When Al5As2N2P (space group #160) (-1.6% uniaxial strain along [0001]) is calculated with DFT-PBE, the average lateral strain is 0.464 %.
When boron phosphide (BP) (space group #187) (+2% biaxial strain in the (0001) plane) is calculated with rev-vdW-DF2 (remark: without LO-TO splitting), the highest Γ-point phonon frequency is 894 cm^-1. Experimentally, unstrained BP (zinc blende, F-43m) has a highest zone-centre phonon of 794 cm⁻¹ (300 K, Raman scattering).
When a sheet of CrOCl (+0.8% biaxial strain in its plane) is calculated with PET-OMat-S (machine-learned potential), the energy difference ΔE with respect to the unstrained lattice is 1.406 meV/atom and the avg. in-plane σ_2D (tension > 0) is 1.296 N/m.
When cobalt monophosphide (CoP) (space group #194) is calculated with AM05, the mean atomic volume is 11.6 Å3/atom. Experiment gives CoP (Pnma) a volume of 11.66 Å³/atom (diffraction).
We ran vdW-DF-C09 on Al2Ba3In2 (space group #71) and found that its E_f is -0.39 eV/atom.
We ran DFT-PBEsol on AlBP2 (space group #115) (+4.5% shear strain between [110] and [001]) and found that its lowest zone-center optical phonon frequency (negative if imaginary) is 177.6 cm^-1.
When HfSe4V (space group #65) (+2% uniaxial strain along [100]) is calculated with DFT-PBEsol, the longest Hf–X distance (X = first-shell neighbor) is 2.717 Å and the average lateral strain is -0.814 %.
When IrCo3GeSi3 (space group R3) is calculated with DFT-PBEsol, the B_0 is 234 GPa.
When Al2NP (space group P3m1) is calculated with DFT-PBE, the E_f is -0.69 eV/atom.
We ran DFT-PBE on HgO3Ta (space group #221) and found that its B_0 is 199 GPa.
When HfN2Nb (space group #156) is calculated with MACE-MPA-0 (machine-learned potential) (remark: doubtful: it relaxed to a cell whose proportions differ from the given one's by over 8%), the mean atomic volume is 13.7 Å3/atom.
When lithium metathioborate (LiBS2) (space group #160) is calculated with DFT-PBE, the conduction-band effective mass is 0.49 m₀.
We ran DFT-PBE on AgCuTi2 (space group #99) and found that its mean atomic volume is 15.8 Å3/atom.
When beta-NaFeO2-type magnesium silicon nitride is calculated with DFT-PBEsol, the a is 5.276 Å, the unit cell dimension b is 6.472 Å, the length of lattice vector c is 4.994 Å, the density ρ is 3.132 g/cm^3, the average nearest-neighbor distance is 1.827 Å and the minimum distance from N to its nearest neighbors is 1.737 Å. As measured, MgSiN2 (Pna21) has a = 5.271, b = 6.469, c = 4.984 Å (10 K, time-of-flight neutron powder diffraction, on the paper's own axes) and a density of 3.12 g/cm³ (X-ray density, X-ray powder diffraction).
We ran DFT (LDA) on CoNi4Si10 (space group #139) (+2% biaxial strain in the (001) plane, other dimensions held) and found that its density of states within about 0.4 eV of the Fermi energy is 0.270 states/eV per atom.
When NaZn4Sb2 (space group R-3m) is calculated with DFT (r2SCAN), the mean atomic volume is 22.2 Å3/atom.